First-principles data

NiPtAuZn in P4/mmm, non-spin-polarized
functional: DFT (LDA)
calculated bandgap: 0.00 eV

C6H6 in Pbca, +1.5% biaxial strain in the (010) plane
functional: HSE06+D3(BJ)
remark: doubtful: the cell isn't fully relaxed
volume per atom: 9.7 A^3/atom
experiment: unstrained C6H6 (Pbca): volume 10.30 Å³/atom (150 K, diffraction)

Au₂Pb₅ in R-3m
functional: MACE-MPA-0 (machine-learned potential)
volume per atom: 30.2 A^3/atom

TiMo₂Al₂ in P4/mbm
functional: DFT-PBEsol
volume per atom: 15.2 A^3/atom

HfZnBi in I4/mmm
functional: DFT-PBEsol
density of states N(E) averaged over approximately EF ± 0.2 eV: 0.448 states/eV per atom

Mo₄W₅ in C2/m, (001) biaxial strain, ε = -2%
functional: PET-MAD-S 1.6 (machine-learned potential)
E_strained − E_unstrained: 16.32 meV atom⁻¹
direction-averaged in-plane stress σip (positive for tension): -8.376 GPa

Ta₂NbW₈ in C2/m
functional: DFT-PBEsol
density of states N(E) averaged over approximately EF ± 0.4 eV: 0.423 states/eV per atom

NaMgBiI₆ in P312
functional: DFT-r2SCAN
calculated bandgap: 2.98 eV